Simulation summary

## monoclinic NaLiSrBr₄ (Cm)
r2SCAN+D3(BJ)-ATM results
remark: doubtful
hole mass (harmonic mean over directions): 2.884 m_e

## zirconium(IV) silicate (I4$_1$/amd)
MS1 results
calculated band gap: 5.16 eV
measured: band gap = 6.5 eV (body-centred tetragonal, approximate experimental value)

## KIrTe$_2$ (P$\bar{3}$m1)
DFT-PBEsol results
elastic constant C33: 59.00 GPa
elastic constant C44: 23.08 GPa
Poisson's ratio (Hill average): 0.259
longitudinal speed of sound in a polycrystal: 3.457 km/s
transverse speed of sound in a polycrystal: 1.970 km/s
elastic Debye temperature: 215.7 K

## Pb$_2$SeTe (Pmmn)
WC results
remark: doubtful: the gap is so narrow that the bands may be crossed or inverted
calculated smallest direct gap: 0.109 eV
measured: PbSe0.5Te0.5 (alloy, Fm-3m): band gap = 0.3 eV (300 K, optical gap)

## Cs$_2$SnBrCl$_3$I$_2$ (Fmm2), +1% biaxial strain in the (100) plane
DFT-PBEsol results
volume: 36.1 Å³ per atom

## Al3As2Sb (P3m1), +2% biaxial strain in the (0001) plane
WC results
calculated smallest direct gap: 0.514 eV

## Fe2Si (P-3m1), +2.25% shear strain between [0001] and [11-20]
DFT-HSE06 results
calculated band gap: 0.00 eV

## Zn$_2$SSe (I$\bar{4}$2d), +1% biaxial strain in the (110) plane
DFT-HSE06 results
calculated band gap: 2.67 eV